S₃Se₃TiZr₂ [R3], ε_[112̄0] = -1%, uniaxial
functional: r2SCAN0
theoretical smallest direct gap: 2.314 eV

C18H10Cl2O2S2 [P-1], at 3 GPa
functional: LDA
theoretical smallest direct gap: 1.135 eV
experiment: C18H10Cl2O2S2 (P-1) at ambient pressure: optical gap = 2.08 eV (295 K, optical spectroscopy)